Simulation summary

LAK predicts that scacchite (MnCl2) (R-3m) has a spin moment of manganese of 4.50 Bohr magnetons.
r2SCANh gives LiIO3 (P6_3, No. 173) a computed VBM–CBM gap of 5.19 eV. Experiment gives LiIO3 (P63) a band gap of 4.37 eV (298 K).
HSE06+D3 gives RuGa2 (Fddd, No. 70) a lattice constant a of 4.657 Å, a b-axis lattice constant of 8.027 Å and a lattice parameter c of 8.599 Å. Measurements on it find a = 8.19, c = 8.712 Å (orthorhombic TiSi2 type, ceramic, powder XRD, on the paper's own axes).
vdW-DF2 gives cubic ZrC a lattice constant a of 4.792 Å. In the lab, it shows a = 4.696 Å (polycrystal, 97.3% dense, XRD with Si internal standard).
DFT-PBEsol gives EuO (Fm-3m) a lattice constant a of 4.967 Å. Measurements on it find a = 5.141 Å (rock salt, undoped, insulating).
PBE0 predicts that orthorhombic LaScO3 has a volume per atom of 13.2 Å³/atom. Experimentally, LaScO3 (Pnma) has a volume of 13.31 Å³/atom (diffraction).
vdW-DF3-opt2 gives beta′-MgAg a volume per atom of 18.0 Å³/atom. When it is measured, the volume is 17.64 Å³/atom (diffraction).
PBE0 predicts that wurtzite CdSe (P63mc) has a lattice constant a of 4.347 Å and a lattice parameter c of 7.082 Å. Experiment gives it a = 4.3 Å (hexagonal, point group 6mm, single crystal).
vdW-DF-cx gives livingstonite HgSb4S8 a computed smallest direct band-gap energy Eg,dir of 1.21 eV.
DFT-HSE06 predicts that BaLa2In2Se7 (Pbam, No. 55) has a volume per atom of 27.9 Å³/atom.
DFT-HSE06 gives Bi4Si3O12 (I-43d, No. 220) a static k value of 14.5. As measured, it has a static permittivity of 13.7 (eulytite, single crystal, 298 K).
r2SCAN+D3 predicts that antifluorite Mg2Ge (Fm-3m) has a C33 of 128 GPa, a C44 of 51.1 GPa and a C66 of 51.1 GPa. In experiments on Mg2Ge (Fm-3m), the C44 is 46.5 GPa.
rev-vdW-DF2 predicts that hematite (Fe2O3) has a ΔHf of -1.43 eV atom⁻¹. In the lab, Fe2O3 (R-3c) shows a formation enthalpy of -823 kJ/mol (298 K).
revPBE gives Cu2MnIn (Fm-3m) a ΔHf of 0.06 eV atom⁻¹.
r2SCAN+rVV10 predicts that rock-salt TiC (Fm-3m) has an atomisation energy per atom of 7.33 eV atom⁻¹. As measured, TiC (Fm-3m) has a cohesive energy of 7.3 eV per atom (rock salt).
HSEsol gives UAs2 (P4/nmm, No. 129) a lattice constant a of 3.947 Å and a lattice parameter c of 8.222 Å. As measured, it has a = 3.962, c = 8.132 Å (Cu2Sb type).
DFT-r2SCAN predicts that C14 ScOs2 has a volume per atom of 16.5 Å³/atom.
optB88-vdW predicts that Ce2O3 (P-3m1, No. 164) has a ΔHf of -3.56 eV atom⁻¹. In the lab, it shows a formation enthalpy of -429.31 kcal/mol (hexagonal, 298.15 K, oxygen bomb calorimetry).
PET-OMATPES (a learned potential that was trained on r2SCAN), at its own relaxed structure and not DFT's gives Ta5Ge3 (I4/mcm, No. 140) a volume per atom of 16.6 Å³/atom.
HSEsol predicts that CsGeB3O7 (Pna2_1, No. 33) has a lattice constant a of 9.523 Å, a b-axis lattice constant of 9.817 Å and a lattice parameter c of 6.985 Å. Measurements on it find a = 9.542, b = 9.823, c = 7.009 Å (293 K, diffraction, on the paper's own axes).
r2SCAN0 gives KVO3 (Pbcm, No. 57) a volume per atom of 15.5 Å³/atom. Experiment gives KVO3 (Pbcm) a volume of 15.87 Å³/atom (diffraction).
DFT-PBEsol gives cubic UN a volume per atom of 13.9 Å³/atom. Experimentally, it has a volume of 14.56 Å³/atom (diffraction).
r2SCANh gives Ti3SiC2 (P6_3/mmc, No. 194) a bulk elastic modulus of 201 GPa. Experimentally, it has a bulk modulus of 185.6 GPa (polycrystal, 298 K, resonant ultrasound spectroscopy).
r2SCAN+rVV10 gives CaGa2O4 (Pna2_1, No. 33) a computed VBM–CBM gap of 3.74 eV.
r2SCAN+D3 gives CdTe a highest Γ phonon frequency (with NAC) of 166 cm-1 and a LO phonon frequency at Γ of 166 cm-1. Measurements on it find a zone-centre LO phonon of 171 cm⁻¹ (sphalerite).
B3LYP gives full-Heusler Ru2VSi a lattice constant a of 5.959 Å.
rVV10 predicts that Sc5Ge3 (P6_3/mcm, No. 193) has a lattice constant a of 7.983 Å and a lattice parameter c of 5.912 Å. When Sc5Ge3 (P63/mcm) is measured, a = 7.94, c = 5.88 Å (hexagonal).
B3LYP predicts that dolomite CaMg(CO3)2 (R-3, No. 148) has a computed VBM–CBM gap of 7.44 eV.
optB86b-vdW predicts that CsCeCdSe3 (Cmcm, No. 63) has a magnetization M of 0.17 μB/atom.
HSE06+D3 predicts that TiS3 (P2_1/m, No. 11) (remark: without LO-TO splitting) has an ω_max(Γ) of 589 cm-1. Experiment gives TiS3 (P21/m) a highest zone-centre phonon of 559 cm⁻¹ (type B, Ag diatomic stretching mode, Raman scattering).
rev-vdW-DF2 predicts that CsLu7Se11 (Cmce, No. 64) has a computed smallest direct band-gap energy Eg,dir of 1.47 eV.
B3LYP predicts that scheelite-type BaMoO4 (remark: of the electrons alone, at long wavelengths) has a refr. index of 1.78 and an optical anisotropy Δn of 0.0111.